{"formula": "C12H14Ru", "sg": "P212121", "case": "at 3 GPa", "measured": "C12H14Ru (P212121) at ambient pressure: volume = 8.68 Å³/atom (100 K, diffraction)", "xc": "rVV10", "cell volume per atom [Å³ per atom]": 7.4}
{"formula": "W3GaC2", "sg": "P63/mmc", "xc": "revTPSS", "density of states within about 0.4 eV of the Fermi energy [states/eV per atom]": 0.597}
{"formula": "La2CoAuC", "sg": "P4/mmm", "xc": "PBEsol+DMFT", "max. long-lived d moment (PM state) [μ_B]": 0.192, "highest instantaneous on-site magnetic moment of the d electrons [μ_B]": 1.504, "quasiparticle mass renormalization": 1.185}
{"formula": "Rh4NiSi2", "sg": "R-3m", "xc": "vdW-DF3-opt1", "density of states within about 0.2 eV of the Fermi energy [states/eV per atom]": 0.763}
{"formula": "Ag2FeCuP2O8", "sg": "P-4", "case": "at the lattice parameters of Ag2FeCuAs2O8", "xc": "PBEsol", "GH [GPa]": 23.46, "VRH-averaged elastic modulus E [GPa]": 60.25, "elastic stiffness c11 [GPa]": 126.8, "elastic stiffness c12 [GPa]": 55.94, "elastic stiffness c13 [GPa]": 36.44, "elastic stiffness c33 [GPa]": 32.74}
{"formula": "Nb11Ta", "sg": "Cmmm", "case": "pressure: 9 GPa", "xc": "r2SCAN", "remark": "doubtful: the k-mesh, or the interpolation on it, may be too coarse", "cell length a [angstrom]": 4.628, "b-axis lattice constant [angstrom]": 13.72, "shortest Nb nearest-neighbour distance [angstrom]": 2.791, "distance from niobium to the furthest atom in its first coordination sphere [angstrom]": 2.834}
{"formula": "WTi", "sg": "Cmm2", "xc": "PET-OMat-S (machine-learned potential)", "cell volume per atom [Å³ per atom]": 16.4}
{"formula": "Ta8Co2AlGa", "sg": "P422", "case": "-1% isotropic strain within the (001) plane", "xc": "HSE06", "computed energy band gap [eV]": 0.00}